First-principles data

## Ti2PdAgGa4 (Amm2, no. 38)
WC results
remark: doubtful: it includes the strain energy of another functional's geometry
formation energy: -0.32 eV per atom

## wolframite-type GaTaO4
GGA-PBEsol results
formation energy: -2.50 eV per atom

## In2B2P3Sb (R3m, no. 160)
DFT-LDA results
remark: doubtful: it includes the strain energy of another functional's geometry
formation energy: 0.12 eV per atom

## MnCo7 (Fm-3m, no. 225)
OFR2 results
remark: doubtful: it includes the strain energy of another functional's geometry
formation energy: 0.03 eV per atom

## tetragonal Ba2CaReO6
WC results
remark: doubtful: it includes the strain energy of another functional's geometry
formation energy: -2.62 eV per atom

## HgGaBr4 (P-1, no. 2)
r2SCAN+D3(BJ) results
formation energy: -0.99 eV per atom

## TaCoSi (F-43m, no. 216)
HSE results
remark: doubtful: it includes the strain energy of another functional's geometry
formation energy: -0.54 eV per atom

## HfZrC2 (P3m1, no. 156)
r²SCAN results
formation energy: -1.01 eV per atom

## Li2SnF6 (P312)
MS-B86bl results
formation energy: -2.57 eV per atom

## LaMnTiPb2 (I-4m2)
optB88-vdW results
remark: not the ground state; doubtful: it includes the strain energy of another functional's geometry
formation energy: -0.01 eV per atom

## Au2NiIn (I4/mmm, no. 139)
SevenNet-l3i5 (machine-learned potential) results
formation energy: -0.10 eV per atom

## V4Fe2NiPtSn4 (I-4, no. 82)
r²SCAN results
formation energy: -0.09 eV per atom

## Mn2Fe3Co2 (I4mm, no. 107)
PET-OMat-S (machine-learned potential) results
formation energy: 0.04 eV per atom

## WRu2Co (Pmm2, no. 25)
HSE results
formation energy: 0.16 eV per atom

## PdCo6Au2In3 (P3m1, no. 156)
MACE-MPA-0 (machine-learned potential) results
remark: doubtful: it relaxed to a cell whose proportions differ from the given one's by over 8%
formation energy: 0.19 eV per atom

## L21 FeCo2Ga
WC results
remark: doubtful: it includes the strain energy of another functional's geometry
formation energy: -0.24 eV per atom
lab value: formation enthalpy -103 kJ/mol (give or take 0.027, at 298 K, by direct synthesis calorimetry)

## InGa2BSb4 (R3m)
PET-OMat-S (machine-learned potential) results
formation energy: 0.15 eV per atom

## Ni2AgPb (I4/mmm, no. 139)
RPA@r2SCAN results
remark: doubtful: it includes the strain energy of another functional's geometry
formation energy: 0.15 eV per atom

## CrNi (P4/mmm)
SCAN results
remark: doubtful: it includes the strain energy of another functional's geometry
formation energy: 0.08 eV per atom

## Ba2AlO4 (I4/mmm)
r²SCAN results
formation energy: -2.79 eV per atom

## CuHgF5 (C2/m, no. 12)
r²SCAN results
remark: doubtful: it includes the strain energy of another functional's geometry
formation energy: -1.59 eV per atom

## Ag2CuNTe4 (P-42c)
GGA-PBEsol results
formation energy: 0.33 eV per atom

## Y4PtGa3 (Imm2, no. 44)
HSE results
remark: doubtful: it includes the strain energy of another functional's geometry
formation energy: -0.92 eV per atom

## Al4Ni3Ag (P-4m2)
GGA-PBEsol results
formation energy: -0.33 eV per atom